Boltzmann equation in PET-MAD, on a structure that the potential relaxed and DFT didn't run on orthorhombic TaCsTeO6 (Imma, No. 74), temperature: 300 finished: mean lattice thermal conductivity at 300 K by the Boltzmann equation in a learned potential = 5.28 W/(m K), lattice thermal conductivity in its best direction at 300 K by the Boltzmann equation in a learned potential = 5.79 W/(m K), lattice thermal conductivity in its worst direction at 300 K by the Boltzmann equation in a learned potential = 4.36 W/(m K), ratio of the best direction's lattice thermal conductivity to the worst's at 300 K by the Boltzmann equation in a learned potential = 1.33, mean lattice thermal conductivity with one isotope of each element at 300 K by the Boltzmann equation in a learned potential = 5.30 W/(m K), mean width of the phonons, as a share of their frequency, at 300 K by the Boltzmann equation in a learned potential = 1.5 %
a calculation of effective masses (r²SCAN on HSE06's structure, without spin-orbit coupling) run on Li5Al3Si2P2 (P42/nmc) finished: distance from the holes' edge to the other spin's = 0.00 eV, mean mass of the heavier carrier in r2SCAN = 0.45 mₑ
DFT (PBE) run on monoclinic Hf2RbAsS3 (Pm, No. 6) finished: net magnetic moment = 0.00 μB per atom
DFT (r2SCAN) run on Li3MoO4 (P-1) finished: harmonic heat capacity per volume at 298 K by r2SCAN = 3.41 MJ/(m³·K)
hybrid DFT (HSE06) run on RbSr2Nb3O10 (P4/mmm) finished: volume = 14.7 Å³ per atom [observed: volume = 14.48 Å³/atom (diffraction)]
hybrid DFT (HSE06) run on α-MoCs2O4 finished: theoretical band gap = 6.17 eV
DFT (r2SCAN) run on Zn5TeSe4 (I-4m2) finished: formation energy = -0.78 eV per atom
DFT (r2SCAN) run on tetragonal InFeRh2 (P4/mmm, No. 123) finished: volume = 14.9 Å³ per atom
r²SCAN+rVV10 run on tetragonal Mg3As2 (I-42d, No. 122) finished: density = 3.13 g/cm³, energy above competing phases = 31 meV/atom, cohesive energy = 3.06 eV/atom [observed: Mg3As2 (cubic, Ia-3): density = 3.148 g/cm³ (298 K)]
r²SCAN+rVV10 run on orthorhombic SiBr2 (Pnma, No. 62) finished: density = 3.37 g/cm³, energy above competing phases = 36 meV/atom, cohesive energy = 3.30 eV/atom
r²SCAN, an upper bound run on rhombohedral ordered Na0.5Li0.5MgCl3 (R3, No. 146) finished: depth of the polar well = 27.3 meV per atom, barrier to reversing the polarisation = 27.3 meV per atom
DFT (r2SCAN) run on Li3MgPd2Si2 (P-4m2) finished: formation energy = -0.53 eV per atom
r²SCAN+rVV10 run on tetragonal AuKTe2 (P4/mbm, No. 127) finished: static dielectric constant = 11.9
DFT (PBE) run on orthorhombic BiTl2HgAu2 (Fmm2, No. 42) finished: volume = 25.8 Å³ per atom
r²SCAN+rVV10 run on orthorhombic ZnAgCsTe2 (Cmme, No. 67) finished: energy above competing phases = -5 meV/atom
r²SCAN, of the electrons alone, at long wavelengths run on rhombohedral CdNa4As2 (R-3m, No. 166) finished: birefringence = 0.528, refractive index = 2.419